| Crystal | Space group | Case | Method | Remark | Cell volume per atom [Å^3/atom] | observed |
|---|---|---|---|---|---|---|
| Co₄Cu₃Ge₂ | P-3m1, trigonal | - | PET-OMat-S (machine-learned potential) | - | 11.6 | - |
| AlTe | R3m, rhombohedral | - | rev-vdW-DF2 | - | 31.4 | - |
| ordered BaTe₀.₂₅Se₀.₇₅ | R-3m, rhombohedral | - | LDA | - | 35.7 | - |
| InZr₄O₂S | P-6m2, hexagonal | - | r2SCAN | - | 16.0 | - |
| AuCN | R3m | - | HSE06+D3 | - | 20.7 | - |
| IrNaF₆ | R-3, rhombohedral | uniaxial [1-100] strain of +3% | PBEsol | doubtful: two programs disagree under PBEsol | 16.7 | - |
| SrPdAg4 | F-43m | - | r2SCAN | - | 20.1 | - |
| thortveitite-type Mn₂As₂O₇ | - | - | HSE06 | not the ground state | 12.7 | volume = 12.57 Å³/atom (295 K, diffraction) |
| ordered Sc₀.₅Al₀.₅N | P4/mmm, tetragonal | under an applied pressure of 4.5 GPa | r2SCAN | - | 9.9 | - |
| MnAl | P4/mmm | - | r2SCAN | doubtful | 13.9 | - |
| Ga₃Cu₂InO₆ | C2/m, monoclinic | - | HSE06 | - | 11.8 | - |
| TiZnN₂ | I-42d, tetragonal | biaxially strained by +4.5% in the (001) plane | PET-OMat-S (machine-learned potential) | - | 12.6 | - |
| KAgC2 | P4/mmm | - | MACE-MPA-0 (machine-learned potential) | - | 24.9 | - |
| alpha-MgSO₄ | - | under an applied pressure of 5 GPa | PET-OMAD-S (machine-learned potential) | - | 10.4 | MgSO4 (Cmcm) at ambient pressure: volume = 10.96 Å³/atom (4 K, diffraction) |
| ZnCs₂Cl₅ | P4/mmm, tetragonal | - | r2SCAN+SOC | - | 32.2 | - |
| Al₃InP₃As | Pmm2, orthorhombic | - | PET-OMAD-S (machine-learned potential) | - | 22.2 | - |
| Rh₅Cr | Cmmm, orthorhombic | - | PBEsol | - | 13.2 | - |
| Zn2SSe | P3m1 | - | r2SCAN | - | 21.1 | - |
| Co₅FeGe₂ | I4/mmm, tetragonal | - | MACE-MPA-0 (machine-learned potential) | - | 11.5 | - |
| ZrPd2Au | I4/mmm | at 5 GPa | PBEsol | - | 15.9 | - |
| NbVO5 | Ama2 | +3.6% biaxial strain in the (001) plane | r2SCAN | - | 20.3 | - |
| Al₂Ru | Fddd, orthorhombic | biaxially strained by -1% in the (100) plane | r2SCAN | - | 13.5 | - |
| GaAlTe₃ | Cc, monoclinic | - | PET-OMat-S (machine-learned potential) | - | 33.3 | - |
| AlFe₂ | P-3m1, trigonal | - | HSEsol | - | 12.4 | - |
| HgZn₂Mg₃S₆ | P3m1, trigonal | - | r2SCAN | - | 22.2 | - |
| SnPb₄S₄Se | R-3m, rhombohedral | biaxially strained by -1% in the (0001) plane | PBEsol | - | 25.6 | - |
| Bi2Se2BrCl | Pm | - | HSE06+D3(BJ) | - | 29.4 | - |
| ScTlF₆ | R-3, rhombohedral | under an applied pressure of 20 GPa | PBEsol | - | 11.2 | - |
| AlGa₅Sb₆ | P31m, trigonal | - | PET-OMat-S+D3(BJ) (machine-learned potential) | - | 28.9 | - |
| CuSnBi | P63mc | at 4 GPa | PET-MAD-S 1.6 (machine-learned potential) | - | 23.0 | - |
| LiNbO3-type ZnGeO₃ | R3c, rhombohedral | - | r2SCAN+D3(BJ) | - | 9.5 | - |
| AlPdNb | P6₃/mmc, hexagonal | - | PBEsol | - | 15.5 | - |